AlAs, slab cut parallel to the (110) plane, around 12 Å in thickness / rSCAN / calculated band gap: 1.37 eV
Ti3MoN2 [Imm2], (010) surface, 8.3 Å film / r²SCAN / surface energy: 2.00 J/m2
(1 0 0)-oriented SnO2 surface [I4/m], 5.3 Å thin film / GGA-PBEsol / mean distance to the nearest neighbour: 2.027 Å / distance between the film's outermost nuclei: 4.797 Å / shortest distance between two atoms: 2.001 Å
MoHfCN [P3m1] / GGA-PBE / elastic Debye temperature: 572.2 K
MoWNbSi6 [Fmm2], B_i^×, 27-atom host supercell / r2SCAN+rVV10 / density of states within about 0.4 eV of the Fermi level: 0.142 states/eV per atom
NiPtMnCo2Fe5 [Pm] / MACE-MPA-0 (machine-learned potential) / volume: 12.2 Å³/atom
(0 1 0)-oriented NbTaAsP surface [Imm2], 3.4 Å thin film / GGA-PBE / ionization energy: 4.85 eV
W2Se3Te [P2_1/m], isolated sheet, 1L / PBE+D3(BJ) (remark: doubtful) / electron affinity: 3.67 eV
Ga5InSe6, isolated sheet / GGA-PBEsol (remark: doubtful: the cell and its end members may not have kept one structure) / energy of mixing from InSe and GaSe as such sheets: 7.691 meV/atom
(11-20)-oriented RbCsH2 surface [R-3m], 8.8 Å thin film / GGA-PBE / ionization energy: 3.07 eV
(11-20)-oriented NbHfCN surface [R3m], 9.6 Å thin film / GGA-PBE (remark: doubtful) / density of states within about 0.2 eV of the Fermi level: 0.293 states/eV per atom
Ni2GeSi [Pmm2] / vdW-DF-cx (remark: doubtful: it includes the strain energy of another functional's geometry) / formation energy: -0.32 eV/atom
SnPbS2 [R-3m] / GGA-PBE / volume: 26.0 Å³/atom
InGaTe2 [I222] / GGA-PBE / volume: 31.3 Å³/atom
W7Mo [P-4m2], Zr substituting for W (site 2 of 3), 14.3% Zr / LAK / density of states within about 0.4 eV of the Fermi level: 0.599 states/eV per atom
SiGe [P-3m1], Sb_Si, 1/18 substitution / GGA-PBE / substitution energy: 0.82 eV
fluorite-type Ga2Au, V_Au^×, 24-atom host supercell / GGA-PBEsol (remark: doubtful) / density of states within about 0.4 eV of the Fermi level: 0.342 states/eV per atom
Pd2Pt2GeSi3 [Pm], Al_Ge, 1/4 substitution / PET-OMat-S (machine-learned potential) / substitution energy: -0.99 eV
In2Al4Te3Se3, isolated sheet / GGA-PBEsol / formation energy: -0.43 eV/atom
NiMnCl4, isolated sheet / HSE / ionization energy: 7.52 eV
wurtzite CdSe [P63mc], (10-10) surface, 11.4 Å film / GGA-PBE / ionization energy: 5.69 eV; vs experiment: CdSe (P63mc): ionisation energy 6.6 eV (photoemission threshold)
PbZnPdRu [P4mm], Pb_Ru^×, 32-atom host supercell / GGA-PBEsol / mean outward shift of the defect site's first shell of neighbours: 0.152 Å / largest shift of a host atom: 0.226 Å
Co3MnO4 [C2/m] / GGA-PBEsol / density of states within about 0.4 eV of the Fermi level: 0.741 states/eV per atom / spin polarisation near the Fermi level: -47.55 % / largest spin moment on one atom: 3.009 μB
CsKH2F4 [I422] / HSE06@PBE / calculated band gap: 8.62 eV